Calculated properties

tetragonal Ba2Zr2O5 (P4/mmm); r²SCAN; lattice parameter a 4.206 Å; length of lattice vector c 8.301 Å; ρ 6.073 g/cm^3; mean NN distance 2.290 Å
rhombohedral Ti3VC3N (R3m); r²SCAN; lattice parameter a 3.013 Å; length of lattice vector c 29.43 Å; ρ 5.267 g/cm^3; mean NN distance 2.114 Å
GdFeO3-type LaTiO3, +1.6% uniaxial strain along [001]; r²SCAN; lattice parameter a 5.566 Å; unit cell dimension b 7.861 Å; length of lattice vector c 5.651 Å; ρ 6.307 g/cm^3; mean NN distance 2.105 Å; d_min(O–first shell) 2.002 Å [measured: LaTiO3 (orthorhombic perovskite, GdFeO3-type, Pnma): a = 5.644, b = 5.588, c = 7.901 Å (8 K, Pbnm setting, high-resolution neutron powder diffraction, on the paper's own axes)]
sigma-phase Ta2Al, -1.2% biaxial strain in the (001) plane; r²SCAN; lattice parameter a 9.786 Å; length of lattice vector c 5.238 Å; ρ 12.87 g/cm^3; mean NN distance 2.641 Å; d_min(Ta–first shell) 2.604 Å; d_max from Ta to its first coordination shell 3.274 Å [measured: unstrained Ta2Al (Nb2Al type, P42/mnm): a = 9.828, c = 5.232 Å; unstrained Ta2Al (P42/mnm): density 12.774 g/cm³ (X-ray)]
monoclinic TiSi2O6 (C2), +2.4% uniaxial strain along [010]; r²SCAN; lattice parameter a 9.302 Å; unit cell dimension b 5.028 Å; length of lattice vector c 5.650 Å; ρ 2.514 g/cm^3; mean NN distance 1.641 Å; d_min(O–first shell) 1.619 Å
orthorhombic SrCaPd2O6 (Amm2), -1.6% uniaxial strain along [010]; r²SCAN; lattice parameter a 7.515 Å; unit cell dimension b 3.089 Å; length of lattice vector c 10.08 Å; ρ 6.195 g/cm^3; mean NN distance 2.089 Å; d_min(Pd–first shell) 1.996 Å
tetragonal MnPtCu2 (P4/mmm), at 7.5 GPa; PBEsol; lattice parameter a 3.691 Å; length of lattice vector c 3.654 Å; ρ 12.58 g/cm^3; mean NN distance 2.597 Å; d_min(Mn–first shell) 2.597 Å; d_max from Mn to its first coordination shell 2.610 Å
orthorhombic SrPbHf2O6 (Imm2), +1.5% biaxial strain in the (100) plane; HSE06; lattice parameter a 5.733 Å; unit cell dimension b 8.242 Å; length of lattice vector c 5.901 Å; ρ 8.907 g/cm^3; mean NN distance 2.172 Å; d_min(O–first shell) 2.065 Å
orthorhombic ZrNiSi3 (Cmmm); r²SCAN; lattice parameter a 3.888 Å; unit cell dimension b 20.22 Å; length of lattice vector c 3.802 Å; ρ 5.203 g/cm^3; mean NN distance 2.330 Å
monoclinic BiAs2InSe2Te4 (Pm); r2SCAN+rVV10; lattice parameter a 7.340 Å; unit cell dimension b 4.093 Å; length of lattice vector c 19.75 Å; ρ 6.471 g/cm^3; mean NN distance 2.779 Å; ∠(a, c) of the conventional cell 99.00 °
orthorhombic ZnSnBi2 (Pmmn), -2% uniaxial strain along [001]; r²SCAN; lattice parameter a 3.462 Å; unit cell dimension b 6.096 Å; length of lattice vector c 10.38 Å; ρ 9.126 g/cm^3; mean NN distance 2.982 Å; d_min(Zn–first shell) 2.946 Å
gamma-Nb4N3, +0.75% uniaxial strain along [110]; r²SCAN; lattice parameter a 4.405 Å; length of lattice vector c 8.606 Å; ρ 8.228 g/cm^3; mean NN distance 2.174 Å; d_min(Nb–first shell) 2.152 Å; d_max from Nb to its first coordination shell 2.234 Å [measured: unstrained Nb4N3 (tetragonal ordered, I4/mmm): a = 4.382, c = 8.632 Å; unstrained NbN0.75 (alloy, tetragonal, I4/mmm): density 8.32 g/cm³ (300 K, 42.9 at.% N)]
tetragonal Ru3CoAl4 (I4/mmm), +0.5% biaxial strain in the (110) plane; r²SCAN; lattice parameter a 4.166 Å; length of lattice vector c 11.89 Å; ρ 7.568 g/cm^3; mean NN distance 2.549 Å; d_min(Al–first shell) 2.542 Å; d_max from Al to its first coordination shell 3.031 Å
rhombohedral SrVF6 (R-3m), spins ferromagnetic; PBEsol; lattice parameter a 7.146 Å; length of lattice vector c 6.857 Å; ρ 4.149 g/cm^3; mean NN distance 1.947 Å
orthorhombic Ir3Ni5 (Cmmm); r²SCAN; lattice parameter a 7.109 Å; unit cell dimension b 7.359 Å; length of lattice vector c 3.667 Å; ρ 15.06 g/cm^3; mean NN distance 2.535 Å
orthorhombic Hf2ZrCo (Cmc2_1); r²SCAN; lattice parameter a 3.196 Å; unit cell dimension b 10.73 Å; length of lattice vector c 9.002 Å; ρ 10.91 g/cm^3; mean NN distance 2.562 Å; d_min(Zr–first shell) 2.555 Å
monoclinic S (C2/c), +0.75% biaxial strain in the (100) plane; HSE06+D3; lattice parameter a 12.77 Å; unit cell dimension b 10.60 Å; length of lattice vector c 8.776 Å; ρ 1.887 g/cm^3; mean NN distance 2.027 Å; d_min(S–first shell) 2.020 Å [measured: unstrained S (α, orthorhombic, Fddd): density 2 g/cm³]
rhombohedral In3BP4 (R-3m), at 6 GPa; r²SCAN; lattice parameter a 3.605 Å; length of lattice vector c 36.30 Å; ρ 5.844 g/cm^3; mean NN distance 2.512 Å; mean distance between the boron site and the 6 closest atoms 2.309 Å
tetragonal HgCoC4N4Se4 (I-4); PBEsol; lattice parameter a 11.15 Å; length of lattice vector c 4.859 Å; ρ 3.734 g/cm^3; mean NN distance 1.509 Å [measured: a = 11.281 Å (X-ray diffraction)]
rhombohedral Fe6Si (R-3m); PBEsol; lattice parameter a 3.918 Å; length of lattice vector c 16.96 Å; ρ 8.022 g/cm^3; mean NN distance 2.391 Å; d_max from Fe to its first coordination shell 2.452 Å
cubic Cu7Ag (Fm-3m); r²SCAN; lattice parameter a 7.316 Å; ρ 9.375 g/cm^3; mean NN distance 2.587 Å
In2AlPAs2 (Pm), +1% uniaxial strain along [001]; r²SCAN; lattice parameter a 7.195 Å; unit cell dimension b 4.157 Å; length of lattice vector c 10.33 Å; ρ 4.703 g/cm^3; mean NN distance 2.509 Å; d_min(Al–first shell) 2.374 Å
orthorhombic Bi2GeO5 (Cmc2_1), +1% biaxial strain in the (100) plane; r²SCAN; lattice parameter a 15.61 Å; unit cell dimension b 5.577 Å; length of lattice vector c 5.454 Å; ρ 7.982 g/cm^3; mean NN distance 1.960 Å; d_min(O–first shell) 1.735 Å [measured: Bi2GeO5 (Cmc21): a = 15.667, b = 5.493, c = 5.376 Å (diffraction, on the paper's own axes)]
rhombohedral ScCuAl4Ge2 (R-3m); r²SCAN; lattice parameter a 4.078 Å; length of lattice vector c 29.71 Å; ρ 4.212 g/cm^3; mean NN distance 2.517 Å; d_min(Al–first shell) 2.434 Å; d_max from Al to its first coordination shell 2.909 Å
triclinic C4H8N2O2Se (P-1), at 1.5 GPa; HSE06+D3; lattice parameter a 5.810 Å; unit cell dimension b 6.722 Å; length of lattice vector c 8.441 Å; ρ 2.116 g/cm^3; mean NN distance 1.166 Å; d_min(C–first shell) 1.071 Å
TiMoCo6 (I4/mmm); r²SCAN; lattice parameter a 5.011 Å; length of lattice vector c 7.097 Å; ρ 9.268 g/cm^3; mean NN distance 2.506 Å
monoclinic C7H10O5 (P2_1); r2SCAN+D3(BJ); lattice parameter a 5.167 Å; length of lattice vector c 9.621 Å; ρ 1.514 g/cm^3; mean NN distance 1.144 Å; ∠(a, c) of the conventional cell 93.65 °; d_min(O–first shell) 0.988 Å
TaNbW2Co8 (P3m1), -3% uniaxial strain along [1-100]; r²SCAN; lattice parameter a 4.580 Å; length of lattice vector c 7.694 Å; ρ 12.97 g/cm^3; mean NN distance 2.407 Å; d_min(Ta–first shell) 2.631 Å; d_max from Ta to its first coordination shell 2.893 Å
trigonal RbK5As2 (P3m1); PBEsol; lattice parameter a 5.780 Å; length of lattice vector c 10.34 Å; ρ 2.392 g/cm^3; mean NN distance 3.375 Å
trigonal InGeP (P3m1), -1.5% biaxial strain in the (0001) plane; HSE06; lattice parameter a 4.050 Å; length of lattice vector c 10.23 Å; ρ 4.994 g/cm^3; mean NN distance 2.456 Å; d_min(In–first shell) 2.519 Å; d_max from In to its first coordination shell 2.653 Å
Zr2Mo2CrC5 (R3m), +1% uniaxial strain along [0001]; r²SCAN; lattice parameter a 3.159 Å; length of lattice vector c 38.48 Å; ρ 7.284 g/cm^3; mean NN distance 2.204 Å; d_min(C–first shell) 2.149 Å; d_max from C to its first coordination shell 2.316 Å
Zr5S4 (I4/m); r²SCAN; lattice parameter a 10.20 Å; length of lattice vector c 3.557 Å; ρ 5.243 g/cm^3; mean NN distance 2.652 Å; d_min(Zr–first shell) 2.644 Å; d_max from Zr to its first coordination shell 3.019 Å